Computed values

PBE0 gives CsNaGeF6 in P312 a calculated E_gap of 9.06 eV.

PET-MAD-S 1.6+D3(BJ) (machine-learned potential) predicts that C11H7N in No. 4 has an atomic volume of 10.0 Å³ per atom. Experiment gives it a volume of 10.20 Å³/atom (100 K, diffraction).

DFT (r2SCAN) predicts that In3AlN2As2 in No. 156 (remark: doubtful: the cell is unstable against strain in DFT) has an elastic stiffness c11 of 83.69 GPa, an elastic stiffness c12 of 88.64 GPa, an elastic stiffness c13 of 62.64 GPa, an elastic stiffness c33 of 167.2 GPa, an elastic stiffness c44 of 28.91 GPa and an isotropic shear modulus μ (Hill approximation) of 12.65 GPa.

TPSS predicts that the Mg-Co-Sn compound Mg2CoSn in No. 194 (+0.5% equibiaxial strain in (0001)) has a density of states N(E) averaged over approximately EF ± 0.2 eV of 0.587 states/eV per atom.

hybrid DFT (HSE06) predicts that Zr2Ga3 in Cmcm has an elastic Debye temperature θD of 403.4 K.

DFT (PBEsol) predicts that the Rh-Ag-Ni-Al compound RhAgNiAl5 in No. 156 has a ΔEf of -0.42 eV/atom.

GFN1-xTB (tight binding) gives Ti2Pt3S4Se6 in No. 156 (at p = 4 GPa) a density of states N(E) averaged over approximately EF ± 0.4 eV of 0.975 states/eV per atom.

DFT (r2SCAN) gives the Zn-Li compound ZnLi7 in No. 225 a density of states N(E) averaged over approximately EF ± 0.2 eV of 0.434 states/eV per atom.

AM05 gives the Pt-Cu-Al compound Pt2Cu2Al in No. 166 a density of states N(E) averaged over approximately EF ± 0.2 eV of 0.583 states/eV per atom.

r2SCAN+rVV10 predicts that MnCr2Co5 in Cmmm has an atomic volume of 10.2 Å³ per atom.

DFT (r2SCAN) predicts that HfTiMo2Si4 in Pmm2 (at 3 GPa) has an atomic volume of 15.1 Å³ per atom.

PET-OMAD-S (machine-learned potential) predicts that the strontium yttrium selenide SrY4Se5 in No. 166 has a lowest q = 0 optical phonon frequency ν_opt (minus sign if imaginary) of 59.65 cm-1.